| Crystal | Space group | System | Method | Remark | Result | experiment |
|---|---|---|---|---|---|---|
| ScRu | Pm-3m | on the lattice of TiRu | DFT (PBEsol) | - | calculated band gap 0.00 eV | - |
| Nd₂Au₂GaBi | No. 187 | - | r2SCAN meta-GGA | - | net spin moment 1.22 μB/atom | - |
| Li₂AgNbO₄ | No. 187 | - | MACE-MPA-0 (machine-learned potential) | - | formation energy from the elements -1.67 eV/atom | - |
| NaSb | P63/mmc | started as wurtzite | PBEsol+D3(BJ) | - | density of states N(E) averaged over approximately E_F ± 0.2 eV 0.752 states/eV per atom | - |
| B2 NiAl | Pm-3m | - | DFT (PBE) | - | density of states N(E) averaged over approximately E_F ± 0.2 eV 0.428 states/eV per atom; mean Fermi speed 7.184 10⁵ m/s | - |
| GeSi₃O₈ | No. 12 | -1% uniaxial strain along [001] | DFT-LDA | - | lattice parameter a 8.460 Å; unit-cell parameter b 5.459 Å; unit-cell edge length c 4.179 Å; mass density 4.902 g/cm3; avg. NN distance r_NN 1.772 Å; smallest first-neighbour distance of silicon 1.756 Å | - |
| TiAl | P4/nmm | +3% uniaxial strain along [110], other dimensions held | r2SCAN meta-GGA | doubtful | E(ε) − E(0) 6.881 meV per atom | - |
| rock-salt scandium monosulphide | - | - | DFT-LDA | - | mean atomic volume 16.6 A^3/atom | volume 17.23 Å³/atom (diffraction) |
| Nb₅TiC₃B₃ | No. 156 | at 7.5 GPa | PET-MAD-S 1.6 (machine-learned potential) | - | mean atomic volume 11.3 A^3/atom | - |
| wurtzite CdS | P63mc | +3% uniaxial strain along [11-20], other dimensions held | Stillinger-Weber (force field) | - | E(ε) − E(0) 7.928 meV per atom; uniaxial stress σ (positive in tension) 3.348 GPa | - |
| blue gold (AuIn₂) | - | - | DFT (PBEsol) | - | mean atomic volume 23.2 A^3/atom | volume 22.91 Å³/atom (diffraction) |
| Na₅AlSe₂S₂ | No. 4 | - | DFT-LDA | - | conduction-band effective mass 0.23 m_0 | - |
| MgCd₂Zn₂S₅ | No. 160 | at 2 GPa | WC | - | mean atomic volume 21.7 A^3/atom | - |
| WMo₃N₄ | No. 12 | +3% uniaxial strain along [010] | DFT (PBEsol) | - | mean atomic volume 10.0 A^3/atom | - |
| CdZnSi2O6 | R3 | - | DFT (PBE) | doubtful | hole effective mass m_h* harmonically averaged over directions 2.149 m_0 | - |
| V₆BC₃ | No. 38 | - | DFT-LDA | - | density of states N(E) averaged over approximately E_F ± 0.2 eV 0.489 states/eV per atom | - |
| ZrGeSi2O8 | C2 | - | DFT (PBE) | - | calculated band gap 4.58 eV | - |
| Y2HfGeO7 | Cm | - | HSE06 hybrid DFT | - | calculated band gap 6.00 eV | - |
| HfSn2SiO8 | P2/m | - | SevenNet-l3i5 (machine-learned potential) | - | bulk modulus B 207 GPa | - |
| PbZnTe₂ | No. 166 | at 4 GPa | r2SCAN meta-GGA | - | density of states N(E) averaged over approximately E_F ± 0.2 eV 0.141 states/eV per atom; mean Fermi speed 6.424 10⁵ m/s | - |
| spinel MgIn2O4 | Fd-3m | - | PET-MAD-S 1.6 (machine-learned potential) | - | polycrystalline longitudinal sound velocity 6.284 km/s; transverse wave speed c_T in a polycrystalline solid 3.251 km/s; θ_D from elastic constants 463.8 K | - |
| Cd₄S₃Se | No. 12 | - | LDA (VWN) | - | density of states N(E) averaged over approximately E_F ± 0.2 eV 0.112 states/eV per atom | - |
| Pb₃Si₅ | No. 21 | - | DFT (PBEsol) | - | mean atomic volume 21.4 A^3/atom | - |
| alpha-titanium sesquioxide | - | - | DFT (PBEsol) | - | mean atomic volume 10.2 A^3/atom | volume 10.53 Å³/atom (diffraction) |